Simulation summary

| Formula | Space group | experiment | Method | ΔH_f [eV atom⁻¹] |
|---|---|---|---|---|
| intermetallic Mg₂ZnAl₃ | P6₃/mmc, hexagonal | - | r²SCAN | -0.04 |
| Hg₂ZnS₃ (mercury zinc sulfide) | Cmc2₁, orthorhombic | - | HSEsol | -0.50 |
| TaMn3Pd12 | P4/mmm | - | r²SCAN | -0.41 |
| NaP₂ (sodium phosphide) | C2/m, monoclinic | - | r²SCAN | -0.41 |
| intermetallic Nb₅Al | Cmmm, orthorhombic | - | r²SCAN | -0.13 |
| Na₂VS₂F | P-3m1, trigonal | - | r²SCAN+rVV10 | -1.86 |
| tetragonal HgO | - | HgO (Pnma): formation enthalpy = -21.5 kcal/mol (calorimetry) | r²SCAN | -0.24 |
| BiScO3 | C2/c | - | r²SCANh | -2.54 |
| wurtzite GaSb | P63mc | GaSb (F-43m): formation enthalpy = -45.91 kJ/mol (298 K, tin solution calorimetry) | HSEsol | -0.22 |
| Sn₂SeS | P2₁/c, monoclinic | - | r²SCAN+rVV10 | -0.50 |
| CaGeTe₂ | Pm, monoclinic | - | HSE06 | -0.93 |
| Hf4CN | Imma | - | r²SCAN | -1.03 |
| wurtzite-stannite Cu₂ZnSiSe₄ | - | - | r²SCAN+rVV10 | -0.48 |
| CaNiSn | P21/c | - | r²SCAN | -0.48 |
| Hg₃Se₂S | Cc, monoclinic | - | HSE06 | -0.29 |
| TaWB₂ (tantalum tungsten boride) | Amm2, orthorhombic | - | r²SCAN | -0.64 |